formula & symmetry & case & observed & functional & remark & result \\
\hline
lutetium tritelluride (LuTe3) & - & two-dimensional (2D) nanosheet & - & DFT (PBEsol) & doubtful & WF 5.15 eV \\
Sb2TeSe & P3m1, No. 156 & - & - & DFT (r2SCAN) & doubtful: it includes the strain energy of another functional's geometry & formation energy from the elements -0.15 eV per atom \\
TlNi3F7 & Imma, No. 74 & - & - & PBE+U & - & formation energy from the elements -2.21 eV per atom \\
NiAg2In & P3m1, No. 156 & - & - & PET-OMat-S (machine-learned potential) & - & lowest zone-center optical phonon frequency (negative if imaginary) 66.12 cm^-1 \\
CsCl-type AlNi & - & - & volume 11.96 Å³/atom (diffraction) & DFT (r2SCAN) & - & V/N 11.7 Å³ per atom \\
AgNiSbCl & R3m & - & - & SevenNet-0 (machine-learned potential) & doubtful: it relaxed to a cell whose proportions differ from the given one's by over 8% & formation energy from the elements -0.16 eV per atom \\
FePtNi2 & C2/m, No. 12 & - & - & EAM (force field) & - & lowest zone-center optical phonon frequency (negative if imaginary) 104.6 cm^-1 \\
Mn3IrAl3Sn & P-6m2, No. 187 & - & - & MACE-MPA-0 (machine-learned potential) & - & lowest zone-center optical phonon frequency (negative if imaginary) 21.72 cm^-1 \\
ScInAl2N4 & P2/m, No. 10 & - & - & DFT (PBEsol) & - & formation energy from the elements -1.07 eV per atom \\
InAlSb2 & P-4m2, No. 115 & pressure: 8 GPa & - & r²SCAN+D3(BJ) & - & calculated bandgap 1.00 eV \\
wurtzite CdSe & P63mc & - & - & DFT (PBE) & - & lowest zone-center optical phonon frequency (negative if imaginary) 35.11 cm^-1 \\
Ti3Co3Ge2Si & P-62m & - & - & LAK & - & density of states within about 0.2 eV of the Fermi energy 0.460 states/eV per atom; near-E_F spin polarization -13.11 %; maximum spin magnetic moment on a single atom 1.222 μB \\
NbO2 & Imma & - & - & PBE+U & - & density of states within about 0.4 eV of the Fermi energy 0.237 states/eV per atom \\
Sr2TiSnO6 & P4/mmm, No. 123 & pressure: 8 GPa & - & GLLB-SC & - & calculated lowest direct band-gap energy E_dir 4.528 eV \\
tausonite (strontium titanate) & - & [001] axis strained by -3%, remaining dimensions unchanged & - & rigid-ion Morse (force field) & - & E_strained − E_unstrained 9.606 meV per atom; stress along the uniaxial loading direction (positive for tension) -8.950 GPa \\
manganese tetraboride (MnB4) & Pnnm, No. 58 & ferromagnetic configuration & - & DFT (PBE) & - & calculated bandgap 0.00 eV \\
Nb3CS2 & P-3m1, No. 164 & pressure: 6 GPa & - & LAK & - & density of states within about 0.4 eV of the Fermi energy 0.608 states/eV per atom \\
W2Mo2SSe7 & P3m1, No. 156 & - & - & PBE+D3(BJ) & - & average electron effective mass 0.56 m_e \\
Mg2ZrTiS6 & R3, No. 146 & under uniaxial strain of -1% in the [11-20] direction & - & PET-OMAD-S (machine-learned potential) & without LO-TO splitting & top zone-centre optical mode 353 cm^-1 \\
Cd & Fm-3m & - & - & PBEsol+SOC & - & density of states within about 0.2 eV of the Fermi energy 0.377 states/eV per atom; stiffness matrix element C11 84.19 GPa; stiffness matrix element C12 46.08 GPa; stiffness matrix element C44 -2.14 GPa \\
Mn2FeNiP2 & Pmc21, No. 26 & - & - & DFT (PBE) & - & magnetization M 1.00 μ_B/atom \\
HfTaNbN3 & Imm2, No. 44 & under uniaxial strain of +3.6% in the [001] direction & - & PET-OMat-S (machine-learned potential) & - & E_strained − E_unstrained 11.36 meV per atom; stress along the uniaxial loading direction (positive for tension) 8.816 GPa \\
CdBeSSe & P3m1, No. 156 & - & - & DFT (PBE) & - & calculated lowest direct band-gap energy E_dir 1.021 eV \\
Cd3MnAs2I2 & P3m1, No. 156 & under uniaxial strain of +1% in the [1-100] direction & - & DFT (PBEsol) & doubtful & density of states within about 0.2 eV of the Fermi energy 0.125 states/eV per atom; near-E_F spin polarization -44.36 % \\